Calculated properties

We ran PBE+D3(BJ) on VNbSe4 (P2/m) and found that its atomic volume is 19.9 A^3/atom.
When TiNiGe2 (Pmn2_1) is calculated with r²SCAN, the atomic volume is 14.7 A^3/atom.
When MoGeSi (Cmcm) is calculated with SevenNet-0 (machine-learned potential), the atomic volume is 14.6 A^3/atom.
We ran SevenNet-l3i5 (machine-learned potential) on GeSiO4 (P21/c) and found that its atomic volume is 8.8 A^3/atom.
When ordered In0.5Ga0.5N (Pmc2_1) is calculated with GGA-PBEsol, the atomic volume is 13.2 A^3/atom.
When Ta3Sb (Pm-3n) is calculated with MACE-MPA-0 (machine-learned potential), the atomic volume is 18.5 A^3/atom. Measurements on Ta3Sb (Pm-3n) find a volume of 18.24 Å³/atom (diffraction).
When SnBiSbS4 (R3m) is calculated with rVV10, the atomic volume is 25.9 A^3/atom.
We ran PET-MAD-S 1.6 (machine-learned potential) on ordered Ga0.2Al0.8Sb (Imm2) and found that its atomic volume is 29.4 A^3/atom.
We ran r2SCAN+rVV10 on yellow TlI and found that its atomic volume is 38.5 A^3/atom. Measurements on it find a volume of 38.86 Å³/atom (diffraction).
We ran MACE-MPA-0+D3(BJ) (machine-learned potential) on ordered BaSe0.75S1.25 (P1) and found that its atomic volume is 30.8 A^3/atom.
When AuCuSb2 (P-3m1) is calculated with GGA-PBE, the atomic volume is 22.5 A^3/atom.
We ran GGA-PBEsol on B33 ZrNi (Cmcm) and found that its atomic volume is 16.1 A^3/atom. Experiment gives it a volume of 16.65 Å³/atom (diffraction).
When Al2CTe (R3m) is calculated with GGA-PBE, the atomic volume is 19.6 A^3/atom.
When Al5GaP6 (P31m) is calculated with PET-OMat-S (machine-learned potential), the atomic volume is 20.9 A^3/atom.
When ZrSnO4 (I41/amd) is calculated with GGA-PBE, the atomic volume is 13.5 A^3/atom.
When NbS2 (Cm) is calculated with PBE+D3(BJ), the atomic volume is 18.5 A^3/atom.
We ran EAM (force field) on C11b TaNi2 (remark: doubtful: it relaxed to a cell whose proportions differ from the given one's by over 8%) and found that its atomic volume is 12.7 A^3/atom. Experimentally, it has a volume of 13.11 Å³/atom (diffraction).
When ordered Sc0.8In0.2N (I4/m) is calculated with GGA-PBEsol, the atomic volume is 11.5 A^3/atom.
When InBiSb6Te12 (Pm) is calculated with PBE+D3(BJ), the atomic volume is 31.5 A^3/atom.
We ran PET-OMAD-S (machine-learned potential) on γ-CsPbI3 and found that its atomic volume is 43.5 A^3/atom. Experimentally, it has a volume of 44.51 Å³/atom (295 K, diffraction).
We ran SevenNet-l3i5 (machine-learned potential) on ordered Zr0.5Ti0.5Si (Pmn2_1) and found that its atomic volume is 16.5 A^3/atom.
We ran rev-vdW-DF2 on Si3H (P-3m1) and found that its atomic volume is 18.1 A^3/atom.
We ran GGA-PBEsol on PbSnSeTe (R3m) and found that its atomic volume is 29.7 A^3/atom.
When Cu3TaS2Te2 (Cmm2) is calculated with GGA-PBE, the atomic volume is 24.3 A^3/atom.